{"compound": "Pt2C2O2Cl3", "space_group": "Cm", "system": "compare: mixture", "method": "RPBE against the same mixture", "energy in RPBE above the mixture of its competing phases [meV per atom]": 55}
{"compound": "ordered CsSn₀.₅Ge₀.₅Cl₃", "space_group": "Fm3̄m", "method": "HSE06", "theoretical band gap [eV]": 1.48}
{"compound": "TlCoCl₃ (thallium cobalt trichloride)", "space_group": "P6₃/mmc", "method": "r²SCAN+U+rVV10", "density [g/cm³]": 5.16, "energy above competing phases [meV/atom]": 18}
{"compound": "cubic Li3Bi", "space_group": "Fm-3m", "method": "HSE06", "theoretical least direct gap [eV]": 1.56}
{"compound": "Lu1 Pb2", "space_group": "Cmcm", "system": "non-spin-polarized", "method": "r2SCAN", "volume [Å³/atom]": 27.4, "experiment": "Lu1 Pb2 (I4/mmm): volume 30.03 Å³/atom (diffraction)"}
{"compound": "K3 Sb1 Se3", "space_group": "P2₁3", "method": "r²SCAN+rVV10", "density [g/cm³]": 3.45, "energy above competing phases [meV/atom]": -93, "cohesive energy [eV/atom]": 3.08}
{"compound": "Ca2BeN2", "space_group": "C2/m", "method": "r2SCAN", "electronic permittivity by r2SCAN": 5.20}
{"compound": "Ag2 Br3 Cs1", "space_group": "Cmcm", "method": "HSE06", "theoretical band gap [eV]": 3.31}
{"compound": "Ba1 Fe2 O3 S1", "space_group": "P3̄1m", "method": "PBE", "density [g/cm³]": 4.43, "energy above competing phases [meV/atom]": 54, "cohesive energy [eV/atom]": 5.05}
{"compound": "Bi3 Ca2 Cs3 Mg1", "space_group": "Pmmn", "method": "r²SCAN+rVV10", "volume [Å³/atom]": 42.0}
{"compound": "Na2GeO3", "space_group": "Cmc21", "method": "r2SCAN", "theoretical band gap [eV]": 3.78}
{"compound": "B2 Mo3 S9", "space_group": "P6̄2m", "method": "r²SCAN+rVV10", "density [g/cm³]": 3.94, "energy above competing phases [meV/atom]": 29, "cohesive energy [eV/atom]": 4.94}
{"compound": "SnBr₂ (tin(II) bromide)", "space_group": "P4₃22", "method": "r²SCAN+rVV10", "formation energy [eV/atom]": -0.77, "experiment": "SnBr2 (Pnma): formation enthalpy -63.6 kcal/mol (single crystal, 298 K)"}
{"compound": "B2 Gd1 W1", "space_group": "C2/m", "method": "r2SCAN", "magnetic moment [μB/atom]": 1.79}
{"compound": "Cu2 O4 Si1", "space_group": "I4₁/amd", "method": "r2SCAN", "magnetic moment [μB/atom]": 0.00}
{"compound": "Cd1 Sn1 Sr1", "space_group": "P6̄2m", "method": "r2SCAN", "density [g/cm³]": 6.04, "cohesive energy [eV/atom]": 2.64, "states at Fermi level [per eV per atom]": 0.129}
{"compound": "I1 O1 Ti1", "space_group": "Pmmn", "method": "r2SCAN", "remark": "the magnetic order is undecided", "magnetic moment [μB/atom]": 0.33}
{"compound": "NaGaS2", "space_group": "I-42d", "method": "r²SCAN+rVV10", "formation energy [eV/atom]": -1.13}
{"compound": "Fe1 Mo3 Zr2", "space_group": "P6₃/mmc", "method": "r2SCAN", "magnetic moment [μB/atom]": 0.00}
{"compound": "Co1 Ga4", "space_group": "Im3̄m", "method": "r2SCAN", "density [g/cm³]": 6.73, "energy above competing phases [meV/atom]": 69, "cohesive energy [eV/atom]": 3.30, "states at Fermi level [per eV per atom]": 0.50}
{"compound": "I2 Nb4 O9", "space_group": "C2/m", "method": "HSE06", "theoretical band gap [eV]": 1.85}
{"compound": "Bi2MgTe4", "space_group": "P3m1", "method": "r²SCAN+rVV10", "magnetic moment [μB/atom]": 0.00}
{"compound": "α-molybdenum trichloride", "space_group": "C2/m", "method": "HSE06", "theoretical band gap [eV]": 3.20}
{"compound": "CoF₃ (cobalt trifluoride)", "space_group": "C2/c", "method": "r²SCAN+U", "largest altermagnetic splitting [eV]": 0.26, "mean altermagnetic splitting [eV]": 0.056, "lead of the best altermagnetic order over the best other [meV per magnetic atom]": 29.3}